Calculated properties

| Compound | Symmetry | System | Theory | Remark | Result | experimental value |
|---|---|---|---|---|---|---|
| monoclinic CaBaN4 | C2 | - | PBEsol | - | average volume per atom 15.0 Å3/atom | - |
| ReMo2S3Se2Te | Cm | - | r²SCAN+rVV10 | - | density of states N(E) averaged over approximately EF ± 0.4 eV 0.517 states/eV per atom | - |
| B19 AuCd | Pmma | - | PET-OMat-S (machine-learned potential) | - | average volume per atom 19.4 Å3/atom | volume = 18.27 Å³/atom (diffraction) |
| orthorhombic CdCa3O4 | Pmmm | -1.5% (001) biaxial strain | PBEsol | - | static εr 15.6 | - |
| tetragonal Al3Cu2Ru | P4/mmm | - | HSE06 | without LO-TO splitting | highest-frequency Γ mode without LO–TO splitting 408 cm^-1 | - |
| monoclinic NbCa2N3 | C2/c | - | HSE06 | - | average volume per atom 15.3 Å3/atom | - |
| rhombohedral MgCdSSe | R3m | - | r2SCAN | without LO-TO splitting | highest-frequency Γ mode without LO–TO splitting 365 cm^-1 | - |
| wolframite InTaO4 | P2/c | -1% biaxial strain in the (001) plane | PBEsol | - | strain energy per atom 2.213 meV atom⁻¹; mean in-plane stress (negative in compression) -2.968 GPa | - |
| hexagonal MoNbCN | P-6m2 | - | HSE12s | - | computed bandgap energy 0.00 eV | - |
| monoclinic SnCa2F8 | C2/m | cell parameters taken from Sr2SnF8 | PBEsol | - | computed bandgap energy 4.52 eV | - |
| tetragonal Cu3Au2 | I4/mmm | under an applied pressure of 12 GPa | HSE06 | - | density of states N(E) averaged over approximately EF ± 0.2 eV 0.216 states/eV per atom | - |
| monoclinic Ni2Pt2W | C2/m | - | PBEsol | - | θD^el 361.7 K | - |
| tetragonal AgCs2Cl7 | I4/mmm | +1.6% uniaxial strain parallel to [001] | PBEsol | doubtful | orientationally averaged electronic relative permittivity εr,∞ 5.617; n∞ (orientational average) 2.370 | - |
| rhombohedral Zn4CdO5 | R3m | - | r²SCAN+rVV10 | - | average volume per atom 12.5 Å3/atom | - |
| tetragonal Ga5HfY2 | I4mm | - | r2SCAN | - | average volume per atom 19.8 Å3/atom | - |
| tetragonal NiLaSiN | P4/nmm | - | TPSS | - | density of states N(E) averaged over approximately EF ± 0.2 eV 0.486 states/eV per atom | - |
| tetragonal MgAs2 | I4122 | - | PET-OMAD-S (machine-learned potential) | - | average volume per atom 23.7 Å3/atom | - |
| trigonal TiW2SiC4 | P3m1 | biaxially strained by +2% in the (0001) plane, cell otherwise fixed | PBEsol | - | wavenumber of the lowest-lying optical phonon at the Brillouin zone centre (negative if imaginary) 66.91 cm^-1 | - |
| MgWO4 | I41/a | - | r2SCAN | - | average volume per atom 10.9 Å3/atom | MgWO4 (P2/c): volume = 11.00 Å³/atom (diffraction) |
| trigonal Cd2Mg2SSe3 | P3m1 | +2% (11-20) biaxial strain | r²SCAN+D4 | - | computed direct band gap 1.611 eV | - |
| LiCaIrH6 | F-43m | - | LDA | - | average volume per atom 8.9 Å3/atom | - |
| tetragonal In4Ni2Y | I4/mmm | - | PBEsol | - | incompressibility 91 GPa | - |
| monoclinic Zn2Hg2TeS3 | Cm | - | PBEsol | - | incompressibility 60 GPa | - |
| Sr2ZnCuO4 | Amm2 | - | HSE06 | doubtful | computed bandgap energy 1.81 eV | - |
| tetragonal AlNi2Pd | P4/mmm | -1.5% uniaxial strain parallel to [001] | PBEsol | - | net magnetic moment μ 0.16 μ_B/atom | - |
| rhombohedral CuLaO3 | - | - | r2SCAN | - | basal-plane ρe-ph at 300 K 28.07 μΩ-cm; c-axis ρe-ph at 300 K 26.73 μΩ-cm; total EPC strength λ 0.404; mean free path le of conduction electrons at 300 K 6.549 nm | - |
| orthorhombic InScY2N4 | Cmmm | under an applied pressure of 2 GPa | DD-RSH-CAM | - | computed direct band gap 2.064 eV | - |
| rhombohedral Ta3C2 | R-3m | - | MACE-MPA-0 (machine-learned potential) | - | enthalpy of formation -0.68 eV per atom | - |
| tetragonal Al2Rh3PdTa2 | I4mm | - | SCAN+rVV10 | - | average volume per atom 14.2 Å3/atom | - |
| rhombohedral Au3In2Sb5 | R3m | - | PET-MAD-S 1.6 (machine-learned potential) | - | stiffness matrix element C44 5.49 GPa; ν_VRH 0.443; longitudinal sound speed in the polycrystalline material 2.900 km s⁻¹; vt (polycrystal) 0.931 km s⁻¹; θD^el 100.3 K | - |
| BeCdO2 | Pmn21 | - | M06-SX | - | average volume per atom 10.2 Å3/atom | - |
| orthorhombic Ir5Ta3 | Amm2 | under an applied pressure of 3 GPa | r2SCAN | - | wavenumber of the lowest-lying optical phonon at the Brillouin zone centre (negative if imaginary) 83.28 cm^-1 | - |